Calculated properties

tetragonal Al3As2InSb2 (P-4m2, tetragonal) by DFT-PBEsol => calculated widest gap near the Fermi level 0.839 eV, calculated gap between filled and empty levels 0.839 eV
trigonal Al3Ga2InN6 (P31m, trigonal), Sn-for-Ga substitution, 1 of 6 replaced by DFT-HSE06 => calculated widest gap near the Fermi level 2.885 eV, calculated gap between filled and empty levels 0.000 eV
hexagonal FrPo2Y (P6_3/mmc, hexagonal), I-for-Po substitution, dopant: I, 25% by AM05 (remark: doubtful) => calculated widest gap near the Fermi level 0.611 eV
orthorhombic Al4As4InP (Imm2, orthorhombic), neutral P-on-In antisite, cell size N_atoms = 50 by DFT-HSE06 => calculated widest gap near the Fermi level 0.985 eV, calculated gap between filled and empty levels 0.666 eV
Tl6SI4 (P4/mnc), neutral I vacancy, 44-atom cell by DFT-r2SCAN (remark: doubtful: a missing or small moment may come from starting with too little spin, or none) => calculated widest gap near the Fermi level 1.765 eV, calculated gap between filled and empty levels 0.000 eV [measured: undoped Tl6SI4 (P4/mnc): band gap = 2.04 eV (direct)]
rhombohedral La3MoO6 (R-3, rhombohedral), neutral O vacancy (next to 1 Mo), cell size N_atoms = 40 by HISS (remark: not the ground state) => calculated widest gap near the Fermi level 2.050 eV, calculated gap between filled and empty levels 2.050 eV, net spin moment of the cell 12 μB, largest spin moment on one atom 2.093 μB
orthorhombic tin telluride (Pnma, orthorhombic) by HISS => calculated widest gap near the Fermi level 0.759 eV, calculated gap between filled and empty levels 0.759 eV [measured: SnTe (Fm-3m): band gap = 0.3 eV (0 K)]
rhombohedral BrIN2Sr4 (R-3m, rhombohedral) by HSEsol => calculated widest gap near the Fermi level 2.828 eV, calculated gap between filled and empty levels 2.828 eV
monoclinic NbO5V (C2, monoclinic) by DFT-HSE06 => calculated widest gap near the Fermi level 3.179 eV, calculated gap between filled and empty levels 3.179 eV
orthorhombic AlGa3NP3 (Pmm2, orthorhombic) by DFT-HSE06 => calculated widest gap near the Fermi level 1.535 eV, calculated gap between filled and empty levels 1.535 eV
trigonal Cd3S4Zn (P3m1, trigonal), Mn-for-Zn substitution (site 1 of 2), 1 of 6 replaced by r2SCAN+rVV10 => calculated widest gap near the Fermi level 1.613 eV, calculated gap between filled and empty levels 1.613 eV
trigonal lithium hexafluorotitanate (P-31m, trigonal) by r2SCAN+D3(BJ)-ATM => calculated widest gap near the Fermi level 5.228 eV, calculated gap between filled and empty levels 5.228 eV
CdZn5SeTe5 (P3m1) by r2SCAN50 => calculated widest gap near the Fermi level 4.251 eV, calculated gap between filled and empty levels 4.251 eV
rhombohedral In4O9PZn4 (R3m, rhombohedral), middle pair by mBEEF => calculated widest gap near the Fermi level 0.435 eV
cubic boron nitride (F-43m, cubic), Pt-for-B substitution, 1 of 27 replaced by DFT-HSE06 => calculated widest gap near the Fermi level 1.800 eV, calculated gap between filled and empty levels 1.052 eV, net spin moment of the cell 3 μB [measured: undoped BN (zincblende, F-43m): band gap = 6.4 eV (300 K)]
scheelite scandium vanadate by DFT-HSE06 => calculated widest gap near the Fermi level 3.979 eV, calculated gap between filled and empty levels 3.979 eV [measured: ScVO4 (I41/amd): optical gap = 3.49 eV (77 K, lowest band of the luminescence excitation spectrum)]
Sr2InTaO6 (C2/m), Se substituting for O (3-fold site), 1 in 24 by GW (G0W0@r2SCAN) => calculated widest gap near the Fermi level 4.979 eV, calculated gap between filled and empty levels 4.979 eV [measured: undoped Sr2InTaO6 (P21/c): band gap = 3.84 eV (powder, diffuse reflectance)]
HfPt2S3Se3, Te-for-S substitution (site 2 of 3) in a sheet, 1 of 9 replaced by r2SCAN+rVV10 => calculated widest gap near the Fermi level 1.010 eV, calculated gap between filled and empty levels 1.010 eV
monoclinic C3N6Y2 (C2/m, monoclinic), Cl-for-N substitution (site 3 of 3), dopant: Cl, 2.78% by DFT-HSE06 => calculated widest gap near the Fermi level 3.487 eV, calculated gap between filled and empty levels 3.487 eV
trigonal NiO6SrTe (P312, trigonal), neutral H interstitial, cell size N_atoms = 27 by DFT-r2SCAN => calculated widest gap near the Fermi level 0.828 eV, calculated gap between filled and empty levels 0.828 eV
triclinic Al3GaInP5 (P1, triclinic), Cd-for-Al substitution (site 2 of 3), 1 of 12 replaced by DFT-HSE06 => calculated widest gap near the Fermi level 2.057 eV, calculated gap between filled and empty levels 0.000 eV
InAl5N6 (P3m1), neutral In vacancy, 48-atom cell by DFT-PBEsol (remark: doubtful: the moment doesn't fit the electron count, so bands are partly filled on this k-mesh) => calculated widest gap near the Fermi level 1.176 eV, calculated gap between filled and empty levels 0.000 eV
monoclinic Cl2O2Pb2Sr (C2/m, monoclinic), neutral Pb-on-Sr antisite, cell size N_atoms = 28 by DFT-r2SCAN => calculated widest gap near the Fermi level 2.597 eV, calculated gap between filled and empty levels 2.597 eV
stannite Cu2SiTe4Zn (I-42m, tetragonal), Se-for-Zn substitution, 1 of 4 replaced by r2SCAN0 => calculated widest gap near the Fermi level 1.232 eV, calculated gap between filled and empty levels 1.232 eV [measured: undoped Cu2SiTe4Zn (tetragonal, I-42m): band gap = 1.47 eV]